Computed values

1. Hf6N (space group R-3): r2SCAN density 13.15 g/cm³, energy above competing phases -9 meV/atom, cohesive energy 6.75 eV/atom, states at Fermi level 0.74 per eV per atom
2. Na2W2O7 (space group P-1), gap: G0W0: the Bethe-Salpeter equation (on r2SCAN's bands, from G0W0's gap) calculated photon energy of the first bright exciton (counted from G0W0's gap) 4.68 eV
3. Pb(SCN)2 (space group C2/c), gap: own, wavelength: 589, thickness: 500: r2SCAN with independent particles and r2SCAN's gap, where absorption reaches 1 per μm (remark: by direct transitions alone, 0.11 eV above the indirect gap) photon energy at which absorption reaches 1 per μm 3.04 eV
4. SiNBr (space group Pca2$_1$): r2SCAN+rVV10 highest vibration at Γ, without the longitudinal shift 980 cm⁻¹, strongest Raman line between 120 and 400 cm⁻¹ 186 cm⁻¹, scattering efficiency of the strongest Raman line between 120 and 400 cm⁻¹ 332.5 10⁻⁹ per cm and steradian, scattering efficiency of all the Raman lines between 120 and 400 cm⁻¹, longitudinal ones aside 350.9 10⁻⁹ per cm and steradian, share of the strongest Raman line between 120 and 400 cm⁻¹ in the spectrum's area 54 %
5. TcReZr (space group Imma): linear response in r2SCAN electron-phonon coupling λ 1.47
6. K2PbCl6 (space group P312): r2SCAN+rVV10 energy of formation -1.53 eV/atom
7. Nb$_5$Sb$_4$ (space group I4/m): r2SCAN, from the Fermi surface mean plasma frequency 2.68 eV
8. BiRh$_6$SbAs$_3$ (space group P-6m2): anisotropic Eliashberg theory in PBEsol superconducting temperature by anisotropic Eliashberg theory 0.7 K
9. InGaSe2 (space group R3m): r2SCAN+rVV10 density-of-states mass of the electrons 0.13 mₑ, electron mass in the lightest direction 0.13 mₑ, electron mass in the heaviest direction 0.14 mₑ, electrons' distance to the next band at their edge 1.86 eV, density-of-states mass of the holes 0.71 mₑ, hole mass in the lightest direction 0.13 mₑ
10. KNa2(BF4)3 (space group C222): r2SCAN+rVV10 lowest optical vibration at Γ -25 cm⁻¹, highest vibration at Γ, with the longitudinal shift 1169 cm⁻¹
11. Ni$_3$BiS$_3$ (space group C2): r2SCAN volume 17.5 Å³/atom
12. SrZn3ZrN4 (space group P42/m): r2SCAN with independent particles and HSE06's gap electronic permittivity by independent particles 6.20, Abbe number 12.9, spread of the onset of absorption between polarisations 0.15 eV, limiting solar efficiency of a film 500 nm thick 4.7 %, absorption coefficient at 589 nm 0.00 per μm
13. PdBeS$_2$ (space group P-4m2), temperature: 300: r2SCAN share of the heat-carrying phonons' scattering that is by four-phonon collisions at 300 K by the Boltzmann equation in r2SCAN 6 %, free path beyond which half of the heat is carried at 300 K by the Boltzmann equation in r2SCAN 111.5 nm
14. Ag3GeTe4 (space group I-42m): isotropic Eliashberg theory in PBEsol superconducting temperature by isotropic Eliashberg theory 0.0 K
15. K$_3$Nb$_3$O$_{12}$B$_2$ (space group P31m): r2SCAN+rVV10 calculated least direct gap 2.85 eV
16. garnet-type Sc$_2$Li$_3$Na$_3$F$_{12}$: r2SCAN (remark: without LO-TO splitting) top optical phonon 608 cm-1
17. potassium oxide (K$_2$O) (space group Pnma): r2SCAN with independent particles and HSE06's gap, where absorption reaches 1 per μm photon energy at which absorption reaches 1 per μm 3.92 eV
18. Li4AgCl5 (space group I4/mmm), temperature: 300, carriers: electrons, doping: 19: r2SCAN electronic permittivity, as AMSET was given it 3.2
19. Zn$_2$InO$_5$B (space group Pbam): r2SCAN density 5.88 g/cm³, cohesive energy 4.82 eV/atom
20. PdNb$_9$ (space group R-3m), wavelength: 633, thickness: 10: r2SCAN least plasma energy over polarisations 4.00 eV, ratio of the second-greatest to the greatest of the three principal plasma energies 1, reflectance at 633 nm 69 %, plasmonic quality −ε1/ε2 at 633 nm 0.55, lightness L* 84, redness a* 2
21. PbMgLi$_2$ (space group F-43m): r2SCAN net moment 0.00 μB/atom
22. AuFeSe$_2$ (space group I-42d): r2SCAN hole mass in the heaviest direction 0.89 mₑ, holes' distance to the next band at their edge 0.11 eV, electrons' least distance to the next band, among the states near their edge 0.10 eV, holes' least distance to the next band, among the states near their edge 0.03 eV
23. RbCdAs3O6 (space group Ama2): G0W0 from r2SCAN least direct gap by G0W0 from r2SCAN 4.97 eV, excess of the least direct gap over the band gap by G0W0 from r2SCAN 0.10 eV
24. ZrCl (space group P-3m1): rev-vdW-DF2 energy of formation -1.39 eV/atom; vs experimental value: ZrCl (R-3m): formation enthalpy -63 kcal/mol (single crystal, 298.15 K)
25. Rh$_2$PrSi$_2$ (space group I4/mmm), (1 0 5) face: r2SCAN surface energy 1.61 J/m2
26. Ti2VAu (space group P42/mmc), wavelength: 633, thickness: 10: r2SCAN mean absorption of a small sphere in water from 700 to 1350 nm 2.7 μm² per μm³, mean ε2 of the transitions between bands from 800 to 2500 nm 63.7
27. Na3SrB5O10 (space group P-1): r2SCAN+rVV10 calculated least direct gap 5.34 eV
28. Ho6WO12 (space group R-3): r2SCAN volume 13.2 Å³/atom; vs experimental value: volume 13.48 Å³/atom (diffraction)
29. NiMgCaH$_4$ (space group P2$_1$3): r2SCAN+rVV10 hole mass in the lightest direction 1.83 mₑ, hole mass in the heaviest direction 1.83 mₑ, density-of-states mass of the holes 9.99 mₑ, holes' distance to the next band at their edge 0.13 eV, holes' least distance to the next band, among the states near their edge 0.00 eV, distance from the holes' edge to the other spin's 0.00 eV
30. Pb3(AsO4)2 (space group P21/c): r2SCAN+rVV10 volume 14.9 Å³/atom; vs experimental value: volume 15.04 Å³/atom (diffraction)
31. LiCaSb (space group Pnma): HSE06+D3 calculated least direct gap 0.97 eV, density 4.14 g/cm³
32. Ga$_4$Cu$_4$Ba (space group I4/m): r2SCAN energy of formation -0.21 eV/atom